DFT results

* hafnium titanium oxide (Hf₃TiO₈) (space group C222), biaxially strained by -1% in the (001) plane: LDA+U computed E_g (direct) 3.134 eV
* HfZrBr8 (space group P2), on the lattice of HfZrCl8: PBE+D3(BJ) electron effective mass m* 1.58 m0
* BST 50/50 (BaSrTi₂O₆) (space group P4/mmm): PBEsol electron effective mass m* 0.55 m0
* InN (space group F-43m): GFN1-xTB (tight binding) atomic volume 17.4 Å³/atom [expt.: InN (P63mc): volume = 15.39 Å³/atom (diffraction)]
* delta-MoN (space group P63mc), +1% uniaxial strain along [0001]: PET-OMAD-S (machine-learned potential) atomic volume 9.9 Å³/atom [expt.: unstrained MoN (P63mc): volume = 10.01 Å³/atom (diffraction)]
* SnSb₂S₂Te₂ (space group R3m), biaxially strained by -1.2% in the (0001) plane: rev-vdW-DF2 strain perpendicular to the (0001) plane 1.339 %
* intermetallic Ag₂InSn (space group P-6m2): PBE (remark: doubtful) average Fermi velocity 9.371 10⁵ m/s
* CoCu3 (space group Cmme): PET-OMat-S (machine-learned potential) lowest Γ-point phonon frequency excluding acoustic modes (imaginary reported as negative) -97.73 1/cm
* NbOBrI, two-dimensional (2D) nanosheet, in-plane ε_xx = ε_yy = +1.5%: rVV10 electron affinity 4.57 eV
* cubic BaTiO3 (space group Pm-3m), +1.2% biaxial strain in the (001) plane: r²SCAN computed E_g (direct) 2.242 eV [expt.: unstrained BaTiO3 (Pm-3m): band gap = 3.41 eV (thermal gap from high-temperature equilibrium conductivity (above 600 C), conductivity minimum vs PO2)]
* TiSnS₂Se₂ (space group P3m1), biaxially strained by +1% in the (0001) plane: GW (G0W0@PBE) computed energy band gap 0.92 eV
* intermetallic MnFe₂Co₃Ni₆ (space group Pmm2), at the lattice parameters of MnFe₂Pt₃Ni₆: PBEsol total magnetic moment per atom 1.49 Bohr magnetons per atom